Calculated properties

| compound | space group | system | method | remark | result | observed |
|---|---|---|---|---|---|---|
| Mo2W6Nb3 | #12 | - | HSEsol | - | calculated energy gap 0.00 eV | - |
| LaFeS3 | Pnma | - | r2SCAN meta-GGA | doubtful: it includes the strain energy of another functional's geometry | enthalpy of formation -1.41 eV/atom | - |
| Sn6Ru5Co | #12 | ε_biax = -2.4% in the (001) plane | r2SCAN meta-GGA | - | D(E) averaged from about 0.4 eV below to about 0.4 eV above EF 0.647 states/eV per atom; DOS spin polarization near EF -33.49 %; maximum local spin moment 1.837 μB | - |
| galena (PbS) | Fm-3m | +1% biaxial strain in the (110) plane | PET-MAD-S 1.6 (machine-learned potential) | - | ΔE vs. the undeformed cell 1.629 meV atom⁻¹; half-trace of the in-plane stress tensor (compression negative) 0.950 GPa | - |
| PtTe | #166 | sheared by +2.25% between the [11-20] and [1-100] axes | r2SCAN+D3(BJ) | - | calculated energy gap 0.00 eV | unstrained PtTe (R-3m): band gap 0 eV (a metal, no gap) |
| U2KS6 | #71 | - | HISS | doubtful: the k-mesh, or the interpolation on it, may be too coarse | magnetic moment 0.38 Bohr magnetons per atom | - |
| MoSc2O6 | #121 | using the Lu2MoO6 cell parameters | DFT (PBEsol) | - | elastic stiffness coefficient c33 180.3 GPa; elastic stiffness coefficient c44 25.85 GPa; polycrystalline Poisson's ratio ν (Hill average) 0.315; isotropic aggregate VP 6.010 km/s; polycrystalline transverse sound velocity 3.126 km/s; elastic Debye temperature θD 438.6 K | - |
| ZnBaGeS4 | #11 | - | DFT (PBEsol) | doubtful | directionally averaged hole effective mass (harmonic mean) 0.916 mₑ | - |
| Sc4CSeS2 | P-1 | - | DFT (PBEsol) | - | enthalpy of formation -1.66 eV/atom | - |
| Sn2LaKO6 | #121 | - | r2SCAN+rVV10 | - | conduction-band effective mass 0.33 mₑ | - |
| hexagonal GaS | - | - | r2SCAN+D4 | - | calculated energy gap 2.07 eV | band gap 2.59 eV (beta polytype, hexagonal, 77 K) |
| LaEuNi2O6 | P4/mmm | - | MACE-MPA-0 (machine-learned potential) | - | bulk modulus K 158 GPa | - |
| SnWTe4 | #8 | - | SevenNet-0 (machine-learned potential) | doubtful: it includes the strain energy of another functional's geometry | enthalpy of formation -0.04 eV/atom | - |
| C4H12F4O2S2Sn2 | #2 | - | r2SCAN+D3(BJ) | - | lowest zone-center optical phonon frequency (negative if imaginary) 51.75 cm-1 | - |
| ZnSiO3 | #72 | +2% strain along [001], no Poisson relaxation | HSE06 hybrid DFT | - | calculated energy gap 5.28 eV | - |
| Sc2SbS | #59 | - | r2SCAN+D3(BJ)-ATM | - | volume 21.6 Å3/atom | - |